Simulation summary

tetragonal γ-AlLiO₂ by rigid-ion Morse (force field) => bulk modulus K 126 GPa
Sb₂Te₃ [R3̄m] by PET-MAD-S 1.6+D3(BJ) (machine-learned potential) => bulk modulus K 29 GPa; vs measured: bulk modulus 44.8 GPa (single crystal)
rutile O₂Sn by PET-MAD-S 1.6 (machine-learned potential) => bulk modulus K 201 GPa; vs measured: bulk modulus 212.3 GPa (single crystal, 298 K, ultrasonic pulse superposition)
KRbH2 [P4/mmm] by vdW-DF-C09 => bulk modulus K 16 GPa
PbSSeSn [R3m] by DFT (LDA) => bulk modulus K 61 GPa
rock salt TeY [Fm3̄m] by DFT (PBE) => bulk modulus K 62 GPa; vs measured: bulk modulus 67 GPa (powder, high-pressure energy-dispersive XRD)
In3GaAlSb5 [P1], P1 order with 47% unlike pairs by PET-OMat-S (machine-learned potential) => bulk modulus K 39 GPa
GeSeSn₂Te₂ [P3̄m1] by DFT (PBE) => bulk modulus K 45 GPa
Al₂Ga₂N₃P [Pm] by PET-OMAD-S (machine-learned potential) => bulk modulus K 143 GPa
Ni₃PdSi₄ [Pm] by SevenNet-l3i5 (machine-learned potential) => bulk modulus K 163 GPa
Au₂CdLiRh₄ [Pmmm] by PET-OMat-S (machine-learned potential) => bulk modulus K 136 GPa
BScZn₃ [Pm3̄m] by PET-MAD-S 1.6 (machine-learned potential) => bulk modulus K 91 GPa
ordered Cd₀.₅Hg₀.₅S₀.₅Te₀.₅ [P3m1] by Stillinger-Weber (force field) => bulk modulus K 51 GPa
Li2AgAl [F-43m], on the lattice of Li2AgIn by rev-vdW-DF2 => bulk modulus K 27 GPa
InAlO3 [Pm-3m] by DFT (PBEsol) => bulk modulus K 196 GPa
Cd2Hg2Se3Te [Pm] by MACE-MPA-0 (machine-learned potential) => bulk modulus K 38 GPa